Simulation summary

Compound & Space group & Functional & Calculated min. direct gap [eV] & measured \\
\hline
Ge$_2$SeS & Pmc2$_1$ & HSE06 & 1.62 & Ge2SeS (alloy, Pnma): smallest direct gap = 1.38 eV (polarised absorption and photoreflectance) \\
K$_2$Au$_2$ZrTe$_4$ & P4$_2$/mcm & HSE06 & 1.72 & - \\